Simulation summary

Cs3BiF6 (P21/c, No. 14) / PBE / mass per unit volume 4.61 g/cm3 / cohesive energy of the solid 3.82 eV per atom
NbS2I2 (C2/m) / an optimally tuned hybrid with spin-orbit coupling / computed band gap Eg 2.2 eV
Ba2AcBiO6 (P21/c) / HSE06 / computed band gap Eg 3.4 eV
FeMoO4Br (Imm2, No. 44) / r²SCAN+U+rVV10 / mass per unit volume 3.86 g/cm3 / ΔE vs. competing phases 34 meV/atom
Mg4Mn2HfO8 (I4/mmm) / r²SCAN+U / maximum altermagnetic splitting ΔE_max 0.30 eV / average altermagnetic spin splitting 0.057 eV / energy gain of the most stable altermagnetic configuration over the lowest non-altermagnetic one 16.5 meV per magnetic atom
Ba2AgRuO5 (P4/mmm) / r2SCAN / mean atomic volume 15 Å3/atom
CsCu2NbS4 (Ama2, No. 40) / PBE / formation energy per atom -0.9 eV per atom
Ba2AsF (Pmmn, No. 59) / r2SCAN / mean atomic volume 32 Å3/atom
Ba3Sr2Cl9 (P-4, No. 81), non-spin-polarized / r²SCAN+rVV10 / computed band gap Eg 0.4 eV
CaBePCl (P-3m1, No. 164) / r²SCAN+rVV10 / formation energy per atom -1.6 eV per atom
brucite Mg(OH)2 (P-3m1) / r²SCAN+rVV10 / shear modulus of elasticity 46 GPa / elastic modulus 109 GPa [experiment: shear modulus 35.8 GPa (Brillouin elastic constants)]
Ca6Pr3Cu2Bi9 (P-3) / PBE (remark: 4f levels left out) / computed band gap Eg 0.0 eV
anti-CdI2-type Ta2C / r²SCAN+rVV10 / mass per unit volume 15.09 g/cm3 / ΔE vs. competing phases -106 meV/atom / cohesive energy of the solid 8.84 eV per atom / density of states at the Fermi level 0.21 per eV per atom [experiment: density 15.1 g/cm³ (298 K); Ta2C (hexagonal): cohesive energy 8.58 eV per atom (atomization energy from thermochemical data at 298 K)]
SrSm2Al2O7 (I4/mmm, No. 139) / HSE06 (remark: 4f levels left out) / computed band gap Eg 5.1 eV
ScB2C (Pbam, No. 55) / r2SCAN / shear modulus of elasticity 163.3 GPa / elastic modulus 385 GPa
Ag2BaGeS4 (I-42m, No. 121) / r2SCAN / formation energy per atom -0.9 eV per atom